Computed values

In the lab, unstrained PdCu3 (Fm-3m) shows a band gap of 0 eV (a metal, no gap). PBE gives L12 PdCu3 in Pm-3m, #221 (-4.5% biaxial strain in the (001) plane, other dimensions held) a calculated E_gap of 0.0 eV. r²SCAN+rVV10 gives W2Ni in Fm-3m, #225 a calculated E_gap of 0.0 eV. PBE0@PBE gives Sn4S2SeTe in Pm (+1% biaxial strain in the (100) plane) a calculated E_gap of 1.5 eV. revPBE gives HgSnN2 in R3m, #160 (+1.2% uniaxial strain along [11-20]) a calculated E_gap of 0.0 eV. r2SCAN predicts that Pb3AsPO8 in R3m, #160 (at 2 GPa) has a calculated E_gap of 3.7 eV. PBE predicts that RuNiGe2 in Pmc21 has a calculated E_gap of 0.0 eV. Measurements on unstrained Cu2O (Pn-3m) find a band gap of 2.0 eV (bulk). r²SCANh predicts that cuprite (copper(I) oxide) (-1.2% biaxial strain in the (111) plane) has a calculated E_gap of 1.5 eV. HSE06@PBE predicts that ordered Cd0.5Zn0.5F2 in Cmmm, #65 has a calculated E_gap of 5.4 eV. HSE06@PBE gives tin tetrafluoride in I4/mmm, #139 a calculated E_gap of 5.5 eV. HSE06@PBE gives AlInGa2P3As in Pm, #6 a calculated E_gap of 1.7 eV. r²SCAN+rVV10 predicts that TiSi2O6 in C222 (on the lattice of Si2GeO6) has a calculated E_gap of 4.9 eV. As measured, unstrained Gd2O3 (Ia-3) has a band gap of 5.4 eV (at an unstated temperature). HSE06+D3(BJ) predicts that A-gadolinia (-1.5% uniaxial strain along [1-100]) has a calculated E_gap of 5.5 eV. HSE06@PBE gives BaZnC2O6 in R-3m, #166 a calculated E_gap of 5.1 eV. As measured, Mg0.5Zn0.5O (alloy) has a band gap of 4.5 eV (film). HSEsol gives ordered Mg0.5Zn0.5O in P3m1, #156 a calculated E_gap of 3.4 eV. HSE06@PBE predicts that Cs2LiInCl6 in P4/mmm, #123 has a calculated E_gap of 2.3 eV. HSE06 gives ordered SnS0.5Se1.5 in P3m1, #156 (on the lattice of Pt2SSe3) a calculated E_gap of 0.0 eV. PBE gives Ba2PbTiO6 in P4/mmm, #123 a calculated E_gap of 0.0 eV. PBEsol+D3(BJ) predicts that SnMgO2 in P2_1/m, #11 has a calculated E_gap of 1.5 eV. r2SCAN predicts that perovskite-type rubidium niobate in Amm2, #38 (+1% biaxial strain in the (001) plane) has a calculated E_gap of 2.6 eV. r²SCAN+rVV10 gives BiSbTe3 in Pmc2_1, #26 (+1.6% biaxial strain in the (001) plane, other dimensions held) a calculated E_gap of 0.6 eV. LDA predicts that Ge2As2STe4 in Cm, #8 has a calculated E_gap of 0.0 eV. SCAN gives MgAl2S2Se2 in R-3m, #166 (-2.4% biaxial strain in the (0001) plane) a calculated E_gap of 2.7 eV. When unstrained YBi2O4Cl (P4/mmm) is measured, the band gap is 2.5 eV (powder, diffuse reflectance). PBEsol gives YBi2O4Cl in P4/mmm, #123 (+0.75% uniaxial strain along [001]) a calculated E_gap of 1.1 eV. When Ni3Bi2S2 (C2/m) is measured, the band gap is 0 eV (a metal, no gap). PBE gives parkerite (Ni3Bi2S2) a calculated E_gap of 0.0 eV.